Simulation summary

crystal & symmetry & case & theory & volume [Å³ per atom] & experiment \\
\hline
Mg2SnGeP4 & I-4 & - & DFT (LDA) & 22.8 & - \\
KGdPo2 & P6_3/mmc & - & SCAN+rVV10 & 37.7 & - \\
Al4P2AsSb & Amm2 & +0.75% biaxial strain in the (001) plane & N12 & 22.5 & - \\
A15 V3Pt & Pm-3n & +0.75% uniaxial strain along [110] & DFT-r2SCAN & 13.7 & unstrained V3Pt (Pm-3n): volume = 13.95 Å³/atom (diffraction) \\